First-principles data

Q: What does SevenNet-l3i5 (machine-learned potential) give for Cd2Hg2SeS2Te in Pm, no. 6 (+2% strain applied along the [010] axis)?
A: The elastic strain energy is 1.261 meV atom⁻¹ and the uniaxial normal stress (compression negative) is 0.679 GPa.

Q: What does TM give for Mg2PtPd in P4/mmm, no. 123?
A: The volume is 15 Å^3/atom.

Q: What does optB88-vdW give for Ti3Pt3GeSi2 in Imm2, no. 44 (remark: doubtful)?
A: The electron effective mass is 0.53 mₑ.

Q: What does PET-OMat-S (machine-learned potential) give for Co2NiZnN in P4/mmm, no. 123 (remark: without LO-TO splitting)?
A: The maximum zone-center phonon frequency (no LO-TO splitting) is 601 cm^-1.

Q: What does r2SCAN give for YSc2InN in P4/mmm, no. 123?
A: The ρλ along the c-axis is 21.20 10⁻¹⁶ Ω m².

Q: What does LDA give for Ta3NbW2Mo2 in I4mm (remark: doubtful: it includes the strain energy of another functional's geometry)?
A: The mixing enthalpy with respect to P4/mmm Ta2WMo and P4/mmm Nb2WMo is -0.477 meV atom⁻¹.

Task: estimate the revTPSS result for BeCdHg2Te4 in P-42m, no. 111.
Answer: volume 32 Å^3/atom

Task: estimate the r2SCAN+D3(BJ) result for C3BrN in P21/m, no. 11 (at 3 GPa).
Answer: frequency of the lowest Γ-point optical mode (negative values denote imaginary frequencies) 59.59 cm^-1

Q: What does PBEsol give for Al4PAs2Sb in I-4, no. 82?
A: The calculated smallest direct gap is 1.010 eV.

Task: estimate the PBEsol on HSE06 bands with spin–orbit coupling result for rhombohedral Al4C3 in R-3m (+1% uniaxial strain along [11-20]).
Answer: 300 K electron mobility averaged over x, y and z 218.8 cm²/Vs, electron mobility μ_e in the loading direction at room temperature 445.0 cm²/Vs, average electron mobility perpendicular to the stress at room temperature 105.7 cm²/Vs, 300 K hole mobility μ_p, avg. over crystal directions 45.75 cm²/Vs, hole mobility along the stress direction at room temperature 28.20 cm²/Vs and mean transverse hole mobility μ_h (⊥ loading axis, T = 300 K) 54.52 cm²/Vs

Task: estimate the PBEsol result for Pt4AgTiCu4 in Pmmm, no. 47 (-4.5% (100) biaxial strain) (remark: without LO-TO splitting).
Answer: maximum zone-center phonon frequency (no LO-TO splitting) 285 cm^-1

Task: estimate the PBEsol result for MgZn2S2Te in Imm2 (remark: without LO-TO splitting).
Answer: maximum zone-center phonon frequency (no LO-TO splitting) 343 cm^-1

Q: What does r2SCAN give for MgZnSe2 in R3m, no. 160?
A: The electron effective mass is 0.16 mₑ.

Task: estimate the optB88-vdW result for GeIBr2 in C2/m, no. 12.
Answer: frequency of the lowest Γ-point optical mode (negative values denote imaginary frequencies) 17.36 cm^-1

Q: What does HSE06 give for ZrIr2Pt in P4/mmm, no. 123?
A: The Debye temperature (elastic) is 418.1 K.

Task: estimate the PBEsol result for Nb2Zr4B3C in C2, no. 5.
Answer: frequency of the lowest Γ-point optical mode (negative values denote imaginary frequencies) 126.1 cm^-1

Task: estimate the PBEsol result for BaMgAg2In2 in P-3m1, no. 164.
Answer: frequency of the lowest Γ-point optical mode (negative values denote imaginary frequencies) 49.55 cm^-1, phonon-limited in-plane resistivity ρ_ab at room temperature 19.06 uOhm cm, phonon resistivity ρ_ph parallel to c at room temperature 146.3 uOhm cm, dimensionless electron–phonon coupling λ_el-ph 0.572 and conduction-electron mean free path at room temperature 6.867 nm

Q: What does PET-OMAD-S (machine-learned potential) give for Mg2AgAlSe4 in I-42m, no. 121 (+2.4% (001) biaxial strain)?
A: The volume is 25 Å^3/atom.

Task: estimate the r2SCAN+rVV10 result for Sn4S3Se3Te2 in P3m1, no. 156.
Answer: frequency of the lowest Γ-point optical mode (negative values denote imaginary frequencies) 15.83 cm^-1

Task: estimate the SevenNet-0 (machine-learned potential) result for KAu3S2 in P-3m1, no. 164.
Answer: elastic stiffness coefficient c44 3.85 GPa, ν (Hill average) 0.411, polycrystalline longitudinal elastic wave velocity v_l 1.449 km s⁻¹, transverse elastic wave velocity in the polycrystal 0.564 km s⁻¹ and Debye temperature (elastic) 61.48 K

Task: estimate the HSE06 result for HfZr3Pd2 in P4mm, no. 99 (at 8 GPa).
Answer: volume 19 Å^3/atom

Q: What does PBEsol give for Li3VTe4 in P-43m?
A: The electron effective mass is 1.65 mₑ.

Q: What does LDA give for ScC3O6H3 in R3m, no. 160 (remark: doubtful: it includes the strain energy of another functional's geometry)?
A: The E_f is -1.6 eV/atom.

Task: estimate the HSE06 result for In2SnTeO8 in Cmmm, no. 65 (at 6 GPa).
Answer: frequency of the lowest Γ-point optical mode (negative values denote imaginary frequencies) 82.06 cm^-1

Task: estimate the PBEsol result for Al3P2As in C2/m, no. 12 (remark: without LO-TO splitting).
Answer: maximum zone-center phonon frequency (no LO-TO splitting) 454 cm^-1

Task: estimate the r2SCAN result for Au2CdSnSe4 in I-42m, no. 121.
Answer: volume 28 Å^3/atom

Task: estimate the AM05 result for TiRhCu in C2/c, no. 15 (+4.5% (010) biaxial strain).
Answer: average DOS within approximately ±0.2 eV of the Fermi level 0.566 states/eV per atom

Task: estimate the HSE06 result for YScInN3 in I4mm (+1.6% biaxial strain in the (001) plane).
Answer: calculated smallest direct gap 1.798 eV

Q: What does PBEsol give for Zr4SiGe3Te2Se2 in Fmm2, no. 42?
A: The bulk elastic modulus is 97 GPa.

Task: estimate the r2SCAN result for MgPt2Zn2Ga2 in R-3m, no. 166.
Answer: phonon-limited in-plane resistivity ρ_ab at room temperature 6.274 uOhm cm, phonon resistivity ρ_ph parallel to c at room temperature 34.44 uOhm cm, dimensionless electron–phonon coupling λ_el-ph 0.358 and conduction-electron mean free path at room temperature 14.95 nm

Task: estimate the r2SCAN+D4 result for SiSe2 in C2221.
Answer: volume 28 Å^3/atom
Measurements on SiSe2 (Ibam) find a volume of 28.25 Å³/atom (diffraction).

Task: estimate the PBEsol result for Ba2Mg4Se5S in C2, no. 5.
Answer: hole effective mass m_h* harmonically averaged over directions 0.388 mₑ, Hill-averaged shear modulus G_H 26.63 GPa, aggregate Young's modulus Y (VRH) 67.80 GPa, max. Γ phonon freq. (computed cell) 294.6 cm^-1, mixing enthalpy with respect to Immm BaMg2S3 and Immm BaMg2Se3 0.306 meV atom⁻¹ and ν (Hill average) 0.273